First-principles data

Q: What does r2SCAN+U with independent particles and HSE06's gap give for CrVO4 (chromium(III) vanadate) [Pmn21, #31] (gap: HSE06, wavelength: 193, thickness: 500)?
A: The spread in the absorption edge across light polarizations is 0.18 eV, the optical absorption coefficient α at 193 nm is 84.82 per μm, the theoretical maximum solar cell efficiency for a film 500 nm thick is 18.7 % and the independent-particle electronic dielectric constant is 7.61.

Q: What does r2SCAN with independent particles and HSE06's gap give for In4SeS3 [Cc] (gap: HSE06, wavelength: 633, thickness: 500)?
A: The spread in the absorption edge across light polarizations is 0.26 eV, the optical absorption coefficient α at 633 nm is 0.00 per μm, the theoretical maximum solar cell efficiency for a film 500 nm thick is 13.9 % and the independent-particle electronic dielectric constant is 8.19.

Q: What does r2SCAN+rVV10 with independent particles and HSE06's gap give for InS (indium(II) sulfide) [P63/mmc, #194]?
A: The spread in the absorption edge across light polarizations is 1.41 eV, the independent-particle electronic dielectric constant is 6.63, the theoretical maximum solar cell efficiency for a film 500 nm thick is 25.1 % and the optical absorption coefficient α at 589 nm is 2.11 per μm.

Q: What does r2SCAN with independent particles and HSE06's gap give for zinc-blende aluminium antimonide (gap: HSE06, wavelength: 775, thickness: 500)?
A: The spread in the absorption edge across light polarizations is 0.00 eV, the optical absorption coefficient α at 775 nm is 0.00 per μm, the theoretical maximum solar cell efficiency for a film 500 nm thick is 5.1 % and the independent-particle electronic dielectric constant is 9.76.
In the lab, it shows an electronic permittivity of 10.24.

Task: estimate the r2SCAN+U with independent particles and r2SCAN+U's gap result for Cu2In2O5 [Pna21, #33].
Answer: spread in the absorption edge across light polarizations 0.13 eV, independent-particle electronic dielectric constant 4.92, optical absorption coefficient α at 589 nm 1.02 per μm and theoretical maximum solar cell efficiency for a film 30 nm thick 3.9 %

Task: estimate the r2SCAN+rVV10 with independent particles and HSE06's gap result for ordered MgTe0.5S0.5 [R3m, #160].
Answer: spread in the absorption edge across light polarizations 0.22 eV, independent-particle electronic dielectric constant 4.69, theoretical maximum solar cell efficiency for a film 500 nm thick 6.2 % and optical absorption coefficient α at 589 nm 0.00 per μm

Task: estimate the r2SCAN+U with independent particles and HSE06's gap result for Ni2O3 (nickelic oxide) [R-3, #148] (gap: HSE06, wavelength: 589, thickness: 500).
Answer: spread in the absorption edge across light polarizations 0.00 eV, optical absorption coefficient α at 589 nm 42.72 per μm, theoretical maximum solar cell efficiency for a film 500 nm thick 24.4 % and independent-particle electronic dielectric constant 11.80

Q: What does r2SCAN with independent particles and HSE06's gap give for In2GaSiSe3 [P-3m1, #164]?
A: The spread in the absorption edge across light polarizations is 1.20 eV, the independent-particle electronic dielectric constant is 8.15, the theoretical maximum solar cell efficiency for a film 500 nm thick is 26.2 % and the optical absorption coefficient α at 589 nm is 2.23 per μm.